Calculated properties

barium yttrium tantalum oxide Ba2YTaO6 (space group Fm-3m, No. 225)
functional: r2SCAN meta-GGA
E_coh: 6.80 eV per atom

atokite (Pd3Sn)
functional: LAK
V/N: 17.3 Å³ per atom
observed: volume = 15.61 Å³/atom (diffraction)

ErPO4 (space group I4_1/amd, No. 141)
functional: optB88-vdW
remark: without LO-TO splitting
highest phonon wavenumber at q = 0 (without LO–TO splitting): 1025 cm-1
observed: highest zone-centre phonon = 1058 cm⁻¹ (295 K, micro-Raman)

epsilon-FeSi
functional: DFT (PBE)
rigidity modulus μ of the isotropic aggregate: 142 GPa
polycrystalline elastic modulus E: 350 GPa
effective isotropic Poisson ratio: 0.233
c11: 384 GPa
c12: 136 GPa
c13: 136 GPa
observed: shear modulus = 116.5 GPa (ultrasonic interferometry with synchrotron X-rays), Young's modulus = 310 GPa, C11 = 346.3 GPa (single crystal, 6.5 K, ultrasonic pulse-echo), C12 = 112.9 GPa (single crystal, 292.8 K, ultrasonic pulse-echo)

nickel niobium oxide NiNb2O6 (space group Pbcn, No. 60)
functional: DFT-LDA
cell length a: 13.768 Å
length of lattice vector b: 5.570 Å
unit cell dimension c: 4.952 Å
observed: a = 14.032, b = 5.687, c = 5.033 Å (diffraction, on the paper's own axes)

Ba3ZnSb2O9 (space group P6_3/mmc, No. 194)
functional: PBE+D3
V/N: 14.5 Å³ per atom
observed: volume = 14.29 Å³/atom (diffraction)

scheelite-type NaIO4
functional: r2SCAN0
computed bandgap: 5.31 eV

rock-salt EuTe (space group Fm-3m)
functional: DFT (PBEsol)
V/N: 32.6 Å³ per atom
observed: volume = 35.68 Å³/atom (diffraction)

ZrNiSn half-Heusler, geometry: r2SCAN
functional: HSE06 with spin-orbit coupling
computed Eg^dir: 1.08 eV
observed: smallest direct gap = 1.0 eV (half-Heusler, single crystal, optical reflectivity with Kramers-Kronig analysis)

barium yttrium copper oxide BaY2CuO5 (space group Pnma, No. 62)
functional: r2SCANh
E_f: -3.02 eV per atom
observed: formation enthalpy = -3.059 eV/atom (orthorhombic Pnma, 298 K, dissolution calorimetry)

AgAlTe2 (space group I-42d)
functional: r2SCAN-L
cell length a: 6.409 Å
unit cell dimension c: 12.031 Å
observed: a = 6.29, c = 11.83 Å (experiment)

CsSCN (space group Pnma, No. 62)
functional: optB88-vdW
E_f: -0.57 eV per atom
observed: formation enthalpy = -50 kcal/mol (298 K, thiocyanate)

potassium gadolinium fluoride K3GdF6 (space group P2_1/c, No. 14)
functional: r2SCAN+D3
total magnetic moment per atom: 0.70 μB per atom

witherite (BaCO3)
functional: SCAN
E_f: -2.48 eV per atom
observed: formation enthalpy = -1219 kJ/mol (witherite, 298 K)

KTP-type RbTiO(PO4)
functional: r2SCANh
computed Eg^dir: 4.51 eV
observed: optical gap = 3.35 eV (along b, polarized transmission)

potassium iron oxide KFeO2 (space group Pbca, No. 61)
functional: B3LYP
computed Eg^dir: 4.65 eV

α′-Ga2S3 (space group Cc, No. 9)
functional: revPBE+D3
remark: without LO-TO splitting
highest phonon wavenumber at q = 0 (without LO–TO splitting): 396 cm-1
observed: highest zone-centre phonon = 411 cm⁻¹ (powder, infrared spectroscopy)

Cs3Bi2I6Cl3 (space group P-3m1)
functional: HSE06 hybrid DFT
computed Eg^dir: 2.85 eV
observed: optical gap = 2.07 eV

manganese niobium oxide Mn4Nb2O9 (space group P-3c1, No. 165)
functional: HSE06 hybrid DFT
computed Eg^dir: 3.64 eV

europium oxide EuO (space group Fm-3m, No. 225)
functional: rev-vdW-DF2
c33: 226 GPa
c44: 56.0 GPa
c66: 56.0 GPa
observed: C44 = 54 GPa (ultrasonic velocity)

ThS (space group Fm-3m)
functional: SCAN
V/N: 23.2 Å³ per atom
observed: volume = 22.93 Å³/atom (diffraction)

K4Nb2S11 (space group Pca21)
functional: B3LYP
cell length a: 13.726 Å
length of lattice vector b: 7.625 Å
unit cell dimension c: 18.808 Å
observed: a = 13.107, b = 7.471, c = 17.966 Å (293 K, diffraction, on the paper's own axes)

orthorhombic PbBr2, geometry: r2SCAN-rVV10
functional: CAM-B3LYP
computed bandgap: 6.75 eV
observed: optical gap = 3.97 eV (8 K, polarized reflectance)

TaFe2 (space group P63/mmc)
functional: PBE+D3
cell length a: 4.719 Å
unit cell dimension c: 7.784 Å
observed: a = 4.81, c = 7.85 Å (hexagonal)